First-principles data

When Mg3Hg2Te5 in R3m (at 1 GPa) is calculated with DFT-LDA, the calculated bandgap is 0.48 eV.
We ran M08-SO on B2 N1 P1 in I-42d, no. 122 (at 6 GPa) and found that its calculated bandgap is 5.85 eV.
When Ta2V3Ge in R-3m is calculated with HSE06 hybrid DFT, the calculated bandgap is 0.00 eV.
We ran rMS-RPBEl on Ge5 P6 Pb1 in Cm, no. 8 and found that its calculated bandgap is 0.00 eV.
We ran WC on Al2 Hf1 Pt4 Y1 in P-6m2, no. 187 and found that its calculated bandgap is 0.00 eV.
We ran PBEsol+D3(BJ) on ordered In0.5Al0.5P0.5As0.5 in P3m1, no. 156 (+3% shear, axes [1-100] and [0001]) and found that its calculated bandgap is 0.80 eV.
When Mg2LaZnP3 in P63/mmc is calculated with HSE06 hybrid DFT, the calculated bandgap is 1.12 eV.
We ran r²SCAN+rVV10 on S2 Se2 W1 Zr1 in P3m1, no. 156 (+1.6% (0001) biaxial strain, out-of-plane dimension fixed) and found that its calculated bandgap is 0.00 eV.
We ran HSE06 hybrid DFT on CsLuSe2 in P63/mmc and found that its calculated bandgap is 2.72 eV.
We ran DFT (PBEsol) on Cd1 S2 Se1 Zn2 in Cc, no. 9 and found that its calculated bandgap is 1.32 eV.
We ran revM11 on Sc3GaO6 in P-3m1 (on the lattice of Sc3InO6) and found that its calculated bandgap is 9.14 eV.
When ordered Cd0.25Hg0.75O in Pm-3m, no. 221 is calculated with r²SCAN+SOC, the calculated bandgap is 0.00 eV.
When Ge1 Lu1 Ni4 in F-43m, no. 216 is calculated with HSE06 hybrid DFT, the calculated bandgap is 0.00 eV.
We ran PBEsol+D3(BJ) on SrMgC2O6 in R-3 (-2% biaxial strain in the (0001) plane) and found that its calculated bandgap is 4.97 eV.
When Au4 Si1 in I-42m, no. 121 is calculated with HSE06 hybrid DFT, the calculated bandgap is 0.00 eV.
We ran HSE06 hybrid DFT on Al4 Ti3 W1 in C2, no. 5 and found that its calculated bandgap is 0.00 eV.
When β-TeO3 (uniaxially strained by +1.6% along [0001]) is calculated with GW (G₀W₀@HSE06), the calculated bandgap is 3.76 eV. As measured, unstrained TeO3 (VF3-type rhombohedral (phase I, beta-TeO3), R-3c) has a band gap of 3.25 eV (powder).
We ran B1WC on Al1 Ga1 In1 N3 in P3m1, no. 156 (-2% equibiaxial strain in (11-20)) and found that its calculated bandgap is 1.98 eV.
When Bi5 Ga5 In1 P1 in P3m1, no. 156 is calculated with HSE06 hybrid DFT, the calculated bandgap is 0.00 eV.
When W1 Zr1 in Fd-3m, no. 227 is calculated with HSE06 hybrid DFT, the calculated bandgap is 0.00 eV.
We ran B3LYP on Cs2 F6 Ga1 Na1 in Fm-3m, no. 225 and found that its calculated bandgap is 8.37 eV.
When Ag2AlGaS4 in I-4 is calculated with B3LYP, the calculated bandgap is 3.04 eV.
When ordered CuGaS0.5Te1.5 in C2, no. 5 (+1% equibiaxial strain in (001)) is calculated with DSH+SOC, the calculated bandgap is 1.54 eV.
When Cu1 P1 Se1 in Pnma, no. 62 is calculated with vdW-DF3-opt2, the calculated bandgap is 0.00 eV.